Simulation summary

tetragonal hafnia by r2SCAN meta-GGA (remark: doubtful: it includes the strain energy of another functional's geometry) -> ΔE_f -3.88 eV/atom; vs experiment: HfO2 (P21/c): formation enthalpy -1117 kJ/mol, or -3.859 eV/atom (298 K)
FePd (P63/mmc) by MACE-MPA-0 (machine-learned potential) -> ΔE_f 0.02 eV/atom
CsSrICl₂ (P4mm) by PET-OMat-S+D3(BJ) (machine-learned potential) -> ΔE_f -2.37 eV/atom
MgHgZn3S5 (R3m) by PBE+D3 (remark: doubtful: it includes the strain energy of another functional's geometry) -> ΔE_f -0.82 eV/atom
ZrP₂S₆ (P4₂/m) by PET-OMAD-S (machine-learned potential) -> ΔE_f -0.72 eV/atom
Cr₂SeTe (P4mm) by rev-vdW-DF2 -> ΔE_f -0.11 eV/atom
TaNb2C3 (Immm) by rev-vdW-DF2 (remark: doubtful: it includes the strain energy of another functional's geometry) -> ΔE_f -0.68 eV/atom
tin dioxide (P3₂21) by DFT-LDA -> ΔE_f -1.60 eV/atom; vs experiment: SnO2 (tetragonal, P42/mnm): formation enthalpy -577.6 kJ/mol (298.15 K)
MgZnCd₂O₄ (Amm2) by DFT-LDA (remark: doubtful: it includes the strain energy of another functional's geometry) -> ΔE_f -1.71 eV/atom
GaIn₃O₆ (R3) by DFT-LDA (remark: doubtful: it includes the strain energy of another functional's geometry) -> ΔE_f -1.94 eV/atom
Ti₂TaNbO₈ (Pm) by DFT (PBEsol) -> ΔE_f -2.93 eV/atom
TaSnSe₄ (P2/m) by r2SCAN meta-GGA (remark: doubtful: it includes the strain energy of another functional's geometry) -> ΔE_f -0.63 eV/atom